Calculated properties

HgGa4Sb4Te (Cm) was studied in TASK, where its calculated excess of the least direct gap over the band gap in TASK equals 0.00 eV.
Within r2SCAN, Al3Fe5 (Im-3m) is found to have a net moment of 1.5 μB/atom.
HfS2 (Pnma) was studied in a fit to the RPA's screening (on r²SCAN's bands), where its inverse range of the screening equals 1.40 Å⁻¹.
AlGaSb2 (R3m) was studied in r²SCAN, averaged at 300 K, over all directions, where its mean hole mass equals 0.33 mₑ.
the HgMg2Se5Zn2 (4 2 -1) surface (C2) was studied in r2SCAN, where its surface energy equals 0.4 J/m2.
K2PbO3 (Cmc21) was studied in r²SCAN+rVV10 with the gap of HSE06, with independent particles, where its film's extinction coefficient k at 248 nm equals 0.60 and its film's refractive index n at 248 nm equals 1.74.
Within r2SCAN, Hf2Ge (I4/mcm) is found to have a phonon-limited resistivity at 300 K of 23 μΩ cm. As measured, Hf2Ge (I4/mcm) has a resistivity of 40 μΩ cm (polycrystal, 293 K, four-probe).
Within r2SCAN, the (10-10) surface of Nb2SnC MAX phase (P63/mmc) is found to have a surface energy of 1.6 J/m2.
Within HSE06, AsMg2N3 (Cmc21) is found to have a lattice thermal conductivity in its best direction at 300 K by the Boltzmann equation in HSE06 of 50.98 W/(m K).
melilite-type Ba2CoGe2O7 was studied in r²SCAN+U, where its largest atomic moment equals 2.52 μB, its magnetisation equals 0.00 T and its lead of parallel spins over the best other order equals -3 meV per magnetic atom. Experiment gives it an ordered moment of 2.7 μB (melilite type, orthorhombic Cmm2 description, single crystal, for Co, 4 K, spherical neutron polarimetry) and a saturation moment per atom of 0.2583 μB (in a saturating field, along c, 0.5 K, pulsed-field magnetization).
Nb3O10Sr4 (I4/mmm) (pH: 7) was studied in a Pourbaix diagram (r²SCAN, with tabulated energies of ions and oxides), where its driving force to decompose in water at pH 7 and 1.23 V equals 0.54 eV per atom, its share of its atoms other than O and H that dissolve or leave as gas at pH 7 and 1.23 V equals 46 % and its volume of the solids with oxygen that it turns into at pH 7 and 1.23 V, over its own equals 0.7.
Within r²SCAN+rVV10, tetragonal AgInSe2 is found to have a lattice thermal conductivity in its best direction at 300 K by the Boltzmann equation in r2SCAN of 0.59 W/(m K).